We ran MACE-MPA-0 (machine-learned potential) on Cd2HgSe3 [Cc] and found that its atomic volume is 30.6 Å^3/atom.

We ran r2SCAN+D3(BJ) on TaPt2Se5Te [#8] and found that its atomic volume is 22.5 Å^3/atom.

When NiSnF6 [#148] is calculated with r2SCAN+rVV10, the atomic volume is 12.3 Å^3/atom. In the lab, it shows a volume of 13.18 Å³/atom (diffraction).

When Ca2MgN2 [#12] (-1% isotropic strain within the (001) plane) is calculated with MACE-MPA-0 (machine-learned potential), the atomic volume is 17.2 Å^3/atom.